We ran r2SCAN on 3C-GeC (temperature: 300) and found that its lattice thermal conductivity along the c axis at 300 K (BTE, r2SCAN) is 286.77 W/m·K and its r2SCAN gain in phonon thermal conductivity at 300 K with all elements monoisotopic is 308.8 %.

We ran r2SCAN+rVV10 on the (001) surface plane of Te3SeO8 (space group P-1, no. 2) and found that its ionization energy is 6.37 eV.

We ran r2SCAN on Na3AlF6 (space group R3) (remark: without LO-TO splitting) and found that its highest optical phonon frequency at Γ is 581 1/cm. When Na3AlF6 (P21/c) is measured, the highest zone-centre phonon is 608 cm⁻¹ (powder, 295 K, ATR infrared).

We ran r2SCAN, Reuss's bound at 300 K on spinel CdAl2S4 (space group Fd-3m, no. 227) and found that its B_R (300 K, r2SCAN) is 85.4 GPa. Experiment gives CdAl2S4 (tetragonal, I-4) a bulk modulus of 44.6 GPa.

We ran r2SCAN with the gap of HSE06, with independent particles on LiScWMo2O8 (space group Cmc2_1, no. 36) and found that its imaginary part of the film's refractive index at 633 nm is 0.00 and its real part of the film's complex refractive index at 633 nm is 2.75.

We ran rev-vdW-DF2 on PdAs2Te2 (space group R-3m, no. 166) and found that its ΔH_f is -0.17 eV per atom.

When zircon-type ThSiO4 is calculated with r2SCAN, the V/N is 13.5 Å³/atom. When it is measured, the volume is 13.45 Å³/atom (diffraction).

We ran r2SCAN+rVV10 on LiY3MgAs4 (space group R3m, no. 160) and found that its theoretical band gap is 0.05 eV.

We ran r2SCAN's bands fitted to HSE06's (with spin-orbit coupling) on Cu2HgSiTe4 (space group I-42m, no. 121) (temperature: 600, bands: hse06, carriers: electrons, doping: 19) and found that its electronic band gap used (HSE06 hybrid functional, spin-orbit effects included) is 0.76 eV.

We ran r2SCAN on La9BiP6S2 (space group R-3, no. 148) and found that its calculated density is 5.57 g/cm³, its E_hull (compound itself excluded from the hull) is 31 meV/atom, its energy of cohesion is 5.47 eV per atom and its electronic density of states at the Fermi level N(E_F) is 0.23 per eV per atom.

When the (110) surface plane of Mn2FeN3 (space group I4/mmm, no. 139) is calculated with r2SCAN, the WF is 3.79 eV.

When Au3Cr7O12 (space group P6_3/mcm, no. 193) (carriers: holes) is calculated with HSE06 (remark: or more, without spin-orbit coupling), the m_h* in the heaviest direction (HSE06) is 50 m_0.